Computed values

PtPdSi2 [P2_1/m]
functional: DFT (PBEsol)
enthalpy of formation: -0.70 eV/atom

Mg3ZnO4 [R-3m], (11-20) facet, 6.0 Å film
functional: DFT (PBEsol)
E_vac − E_CBM: 3.37 eV

α-SnSe [Pnma], sheet, 2 layers
functional: HSE06@PBE
ionisation energy: 4.66 eV
experiment: SnSe (orthorhombic (GeS-type, Pnma)): ionisation energy = 4.92 eV ((100) face, XPS secondary cut-off)

IrPtPd2Si4 [Pm]
functional: DFT-LDA
remark: doubtful: it includes the strain energy of another functional's geometry
enthalpy of formation: -0.69 eV/atom

In4P3As [R3m], Al dopant on an In site (Al(In)) (site 4 of 4), 1 in 16
functional: DFT (r2SCAN)
ΔE_sub: -0.56 eV

Pt3AuAg [P-1]
functional: DFT (PBEsol)
ρ_calc: 18.88 g/cc
average nearest-neighbor distance: 2.750 Å
unit cell dimension a: 4.915 Å
b: 5.583 Å
lattice parameter c: 6.262 Å
average distance from Au to its 12 nearest neighbors: 2.813 Å

W3Mo2 [Fmmm], (010) facet, 8.9 Å film
functional: vdW-DF2
electron work function: 4.50 eV

LiGaO2 [Pna21]
functional: MACE-MPA-0+D3(BJ) (machine-learned potential)
enthalpy of formation: -2.23 eV/atom

BiSbTe3 [R3m], isolated sheet, 2 layers
functional: r2SCAN+D3(BJ)
remark: doubtful
E_vac − E_CBM: 4.34 eV

ZrGeO4 [C2/m], (100) surface, 16.9 Å film
functional: PET-OMat-S+D3(BJ) (machine-learned potential)
γ_surf: 0.75 J/m²

β-molybdenum digermanide, neutral C in an interstitial position (C(i)), 27-atom cell, Ge-rich
functional: AM05
remark: doubtful: it includes the strain energy of another functional's geometry
formation energy: 3.28 eV

HfRuTiN3 [Imm2]
functional: rev-vdW-DF2
computed E_g: 0.00 eV

β-antimony(III,V) oxide [C2/c], (001) facet, 3.9 Å film
functional: r2SCAN+rVV10
computed E_g: 0.00 eV
experiment: bulk SbO2 (Pna21): band gap = 3.26 eV (powder, UV-vis absorption at room temperature)

4H-SnS2 [P63mc], sheet, 3 layers
functional: SCAN
computed E_g: 1.60 eV
experiment: bulk SnS2 (4-layer polytype, P63mc): band gap = 2.22 eV (optical absorption)

Al5P3As2 [Imm2]
functional: DFT (PBE)
enthalpy of formation: -0.57 eV/atom

K2PtS2 [C2/m], Cu substituting for Pt, 1 in 7
functional: HSEsol
computed ε(lowest unoccupied) − ε(highest occupied): 1.622 eV
net magnetic moment of the simulation cell (spin only): 1 μB
max. atomic spin moment m_s: 0.402 μB

delafossite AgInO2 [R-3m], neutral O vacancy, 28-atom cell
functional: HSE06@PBE
computed width of the largest electronic gap close to E_F: 1.571 eV
computed ε(lowest unoccupied) − ε(highest occupied): 1.571 eV
experiment: AgInO2 (R-3m): optical gap = 2.1 eV (from a Tauc plot, at an unstated temperature, by diffuse reflectance, on a powder)

Hf2P3I3 [Pm], isolated sheet, 1 layer
functional: PBE+D3(BJ)
distance between the outermost atomic planes: 6.552 Å

GePb3C3Sn [P3m1]
functional: AM05
electronic DOS in a window of about ±0.2 eV centered on the Fermi energy: 0.148 states/eV per atom

Cu2InAlO4 [Pnnm]
functional: MACE-MPA-0+D3(BJ) (machine-learned potential)
volume: 12.0 A^3/atom

AgAl [R-3m], (11-20) facet, 5.8 Å film
functional: DFT (PBEsol)
γ_surf: 1.02 J/m²

ScTaB2 [Pmn2_1], (100) facet, 4.7 Å film
functional: DFT (PBEsol)
average nearest-neighbor distance: 2.051 Å
slab thickness between the outermost nuclei: 3.507 Å
minimum nearest-neighbour distance: 1.739 Å

Ga2Al3P2As3 [Cm], (010) facet, 4.0 Å film
functional: PBE+D3
computed E_g: 1.89 eV

Ga8Se5S3, isolated sheet
functional: DFT (r2SCAN)
computed E_g: 2.57 eV

InScN2 [Cm], neutral N interstitial, 36-atom cell, from the pure elements
functional: PET-OMat-S (machine-learned potential)
formation energy: 2.58 eV

YNbO4 [P21], neutral O vacancy (next to 2 Nb, 3 O and 2 Y), 24-atom cell, from the pure elements
functional: DFT-LDA
formation energy: 5.79 eV

LaAg2 [Imma], (110) surface, 4.0 Å film
functional: DFT (PBEsol)
γ_surf: 1.13 J/m²

ZrSn2S5Se [P3m1], As substituting for Se, 1 in 4
functional: r2SCAN+D3(BJ)
remark: doubtful: the moment doesn't fit the electron count, so bands are partly filled on this k-mesh
net magnetic moment of the simulation cell (spin only): 0.778 μB
max. atomic spin moment m_s: 0.239 μB

Hf2SSe3 [P-3m1], Bi dopant on a S site (Bi(S)), 1 in 6
functional: DFT (r2SCAN)
remark: doubtful: it includes the strain energy of another functional's geometry
ΔE_sub: 3.73 eV

aluminum nitride (AlN), neutral missing Al atom (v(Al)), 36-atom cell
functional: DFT (r2SCAN)
average nearest-neighbor outward relaxation at the defect site: 0.187 Å
maximum host-atom displacement: 0.189 Å

Cu3PAs [Pmm2]
functional: DFT (PBEsol)
electronic DOS in a window of about ±0.4 eV centered on the Fermi energy: 0.484 states/eV per atom

WSeTe [P3m1], neutral missing Se atom (v(Se)) (site 4 of 4), 36-atom cell, from the pure elements
functional: optB88-vdW
remark: doubtful: it includes the strain energy of another functional's geometry
formation energy: 3.11 eV